[PET-OMat-S (machine-learned potential)] TaNi2B4 (space group #71): bulk modulus = 266 GPa
[hybrid DFT (HSE06)] CsCO3 (space group #167): lowest optical phonon at the zone centre (negative if imaginary) = 20.15 cm⁻¹
[DFT (r2SCAN)] CuAuCdSiTe4 (space group I-4): lowest optical phonon at the zone centre (negative if imaginary) = 26.05 cm⁻¹
[DFT-PBEsol] La2TeS (space group #160), with the lattice vectors of Y2TeS (remark: doubtful): resistivity from phonons at 300 K (in the basal plane) = 19.20 μΩ cm, resistivity from phonons at 300 K (along c) = 68.92 μΩ cm, electron-phonon coupling constant λ = 0.104, electrons' mean free path at 300 K = 23.92 nm
[r²SCAN+SOC] In2PdClBr3 (space group #38): formation energy = -0.7 eV/atom
[BEEF-vdW] c-titanium disulfide: volume = 20 Å³/atom; vs measured: TiS2 (C2/m): volume 39.12 Å³/atom (diffraction)
[MACE-MPA-0 (machine-learned potential)] Ta2Ti2Ru (space group #139): elastic constant C44 = 63.95 GPa, Poisson's ratio (Hill average) = 0.328, longitudinal speed of sound in a polycrystal = 4.466 km/s, transverse speed of sound in a polycrystal = 2.261 km/s, elastic Debye temperature = 295.4 K
[rMS-RPBEl] InGa2PSb2 (space group #156), at 2 GPa: density of states within about 0.2 eV of the Fermi level = 0.077 states/eV per atom
[DFT (r2SCAN)] Sn2Si5Ge (space group #6): formation energy = 0.1 eV/atom
[DFT-PBEsol] AlGeS2 (space group R-3m): elastic Debye temperature = 355.0 K
[DFT-PBEsol] NbAu (space group #51) (remark: doubtful): mean Fermi velocity = 4.148 10⁵ m/s
[DFT (r2SCAN)] Hf2C (space group #166): density of states within about 0.2 eV of the Fermi level = 0.589 states/eV per atom, mean Fermi velocity = 3.877 10⁵ m/s, Drude plasma energy (mean over directions) = 4.196 eV, Drude plasma energy (in the basal plane) = 4.449 eV, Drude plasma energy (along c) = 3.637 eV, resistivity times mean free path, ρλ (mean over directions) = 12.23 10⁻¹⁶ Ω m²
[PET-OMat-S (machine-learned potential)] ScNbCo4 (space group #216) (remark: without LO-TO splitting): highest zone-center phonon frequency = 333 cm-1
[mBEEF] LiGaSi (space group #194): volume = 18 Å³/atom; vs measured: LiGaSi (F-43m): volume 18.83 Å³/atom (diffraction)
[DFT (LDA)] RbZnAs (space group #187): volume = 26 Å³/atom
[DFT (r2SCAN)] AgTlGeCl6 (space group P312): volume = 29 Å³/atom
[CHGNet 0.3.0 (machine-learned potential)] Cu2In (space group #63), +1.5% equibiaxial strain in (001): energy relative to the unstrained cell = 1.391 meV/atom, mean in-plane stress, positive in tension = 0.885 GPa
[N12] CaZnAsH (space group R-3m): volume = 17 Å³/atom
[hybrid DFT (HSE06)] Mg3TaRh4 (space group R-3m) (remark: doubtful: it includes the strain energy of another functional's geometry): formation energy = -0.8 eV/atom
[SG4] AlGa2PAs2 (space group #119), uniaxial strain ε = +3% along [100] (remark: doubtful): mean electronic relative permittivity = 11.64, long-wavelength refractive index (mean over directions) = 3.412
[hybrid DFT (HSE06)] FrAgCu2Se2 (space group #12), +1% equibiaxial strain in (010): computed smallest direct gap = 2.687 eV
[DD-r²SCANH] AgInGeSe4 (space group #82), +1.5% uniaxial deformation along [001], cell otherwise fixed: computed band gap = 2.1 eV; vs measured: unstrained AgInGeSe4 (tetragonal): band gap 1.58 eV
[PET-OMat-S (machine-learned potential)] Al4PAsSb2 (space group #156): bulk modulus = 58 GPa
[PET-OMat-S (machine-learned potential)] Ta3NbRu6 (space group #38): transverse speed of sound in a polycrystal = 2.378 km/s, elastic Debye temperature = 316.6 K